Calculated properties

MACE-MPA-0 (machine-learned potential) gives Mn2HgSn (Pmmm) (+4.5% biaxial strain in the (100) plane, other dimensions held) an energy difference ΔE with respect to the unstrained lattice of 25.35 meV/atom and an average in-plane normal stress (+ tensile, − compressive) of 4.607 GPa.
WC predicts that RuCoPtNi (Pmmm, no. 47) (on the lattice of FeCoPtNi) has a magnetic moment of 0.48 Bohr magnetons per atom.
DFT (PBEsol) gives Sn<sub>3</sub>Si<sub>5</sub>C<sub>4</sub>Ge<sub>4</sub> (P3m1, no. 156) a density of electronic states g(E) within roughly 0.4 eV on either side of the Fermi level of 0.200 states/eV per atom.
In the lab, GaP0.25As0.75 (alloy, F-43m) shows a band gap of 1.72 eV (film, photoluminescence). GW (G0W0@PBE) gives ordered GaP<sub>0.25</sub>As<sub>0.75</sub> (I-42m, no. 121) a computed energy gap of 1.26 eV.
DFT (PBEsol) predicts that ReRu (P-3m1, no. 164) has a formation energy from the elements of -0.03 eV atom⁻¹.
hybrid DFT (HSE06) predicts that AlBN<sub>2</sub> (Imm2, no. 44) (+1.6% uniaxial strain along [010]) has a computed direct band gap of 4.000 eV.
DFT (PBE) predicts that PrP (Fm-3m) has a density of electronic states g(E) within roughly 0.2 eV on either side of the Fermi level of 3.101 states/eV per atom, an average Fermi velocity of 0.368 10⁵ m/s, an electron spin polarization in an energy window around E<sub>F</sub> of 97.41 %, a Hill-averaged shear modulus G<sub>H</sub> of 44.52 GPa, a Hill Young's modulus E<sub>H</sub> of 107.9 GPa and an elastic stiffness coefficient c<sub>11</sub> of 161.5 GPa.
AM05 gives MgZnO2 (R-3m) (-3% uniaxial strain along [0001]) a volume per atom of 9.4 Å^3/atom.
PBE+D3(BJ) gives Hf2ZrVSe8 (P-3m1) (+2% biaxial strain in the (0001) plane) a unit-cell parameter a of 3.722 Å, a cell parameter along the c axis of 23.58 Å, a mass per unit volume of 6.636 g cm⁻³, a nearest-neighbor distance averaged over all atoms of 2.645 Å, a shortest bond length from Se to its first coordination sphere of 2.558 Å and a first-shell Se bond distance (max.) of 2.682 Å.
r²SCAN+rVV10 predicts that SnGe (Fm-3m) (remark: doubtful) has an average Fermi velocity of 13.79 10⁵ m/s.
In experiments on unstrained AlAs (F-43m), the smallest direct gap is 3.02 eV (at room temperature). rev-vdW-DF2 gives wurtzite aluminum arsenide (-3% biaxial strain in the (0001) plane) a computed direct band gap of 1.802 eV.
Experiment gives BaSnO3 (Pm-3m) a volume of 13.87 Å³/atom (diffraction). DFT (PBE) predicts that cubic BaSnO3 (Pm-3m) has a volume per atom of 14.5 Å^3/atom.
SevenNet-0 (machine-learned potential) predicts that Pb<sub>2</sub>Ti<sub>2</sub>P<sub>3</sub>F<sub>3</sub> (Pmmm, no. 47) (-1.5% biaxial strain in the (001) plane) has a volume per atom of 17.3 Å^3/atom.
DFT (PBE) predicts that CdHgZnSe<sub>3</sub> (P3m1, no. 156) has a volume per atom of 28.0 Å^3/atom.
DFT (r2SCAN) gives Si<sub>6</sub>GeC<sub>5</sub> (P31m, no. 157) (+3% uniaxial strain along [11-20], other dimensions held) a nearest-neighbor distance averaged over all atoms of 1.950 Å, a shortest bond length from Si to its first coordination sphere of 1.887 Å and a first-shell Si bond distance (max.) of 2.031 Å.
DFT (PBEsol) predicts that CaIn<sub>2</sub>P<sub>2</sub> (P6<sub>3</sub>/mmc, no. 194) has a computed direct band gap of 0.604 eV.
rev-vdW-DF2 gives Sb<sub>2</sub>Te<sub>2</sub>S (R3m, no. 160) a lowest optical-branch frequency at the BZ center (negative for an imaginary mode) of 47.43 cm^-1.
AM05 gives anhydrite (calcium sulfate) (Cmcm, no. 63) (-2.4% biaxial strain in the (001) plane) a computed energy gap of 6.36 eV.
DFT (PBEsol) gives FePt<sub>2</sub>Ni (P4/mmm, no. 123) (+3% biaxial strain in the (110) plane) a volume per atom of 13.7 Å^3/atom.
r²SCAN+D3(BJ) predicts that TaMo2ReS8 (P2/m) (at 3 GPa) has a unit-cell parameter a of 5.521 Å, a cell parameter along the b axis of 3.195 Å, a cell parameter along the c axis of 11.80 Å, a mass per unit volume of 6.580 g cm⁻³, a nearest-neighbor distance averaged over all atoms of 2.407 Å and a shortest bond length from S to its first coordination sphere of 2.394 Å.
PET-OMat-S (machine-learned potential) gives Cd<sub>2</sub>Hg<sub>2</sub>S<sub>3</sub>Se (P3m1, no. 156) (+2% biaxial strain in the (10-10) plane) a lowest optical-branch frequency at the BZ center (negative for an imaginary mode) of 23.89 cm^-1.
MACE-MPA-0 (machine-learned potential) predicts that TiMoCo2Al4 (Pmm2) has a volume per atom of 14.1 Å^3/atom.
DFT (LDA) gives ZrCuSi2 (P4/nmm) (-1% biaxial strain in the (001) plane) a density of electronic states g(E) within roughly 0.2 eV on either side of the Fermi level of 0.375 states/eV per atom, an energy difference ΔE with respect to the unstrained lattice of 2.367 meV/atom and an average in-plane normal stress (+ tensile, − compressive) of -2.753 GPa.
In the lab, CrTe2 (P-3m1) shows a saturation moment per atom of 0.5667 μB. rSCAN gives CrTe2 (Pa-3) a magnetic moment of 0.89 Bohr magnetons per atom.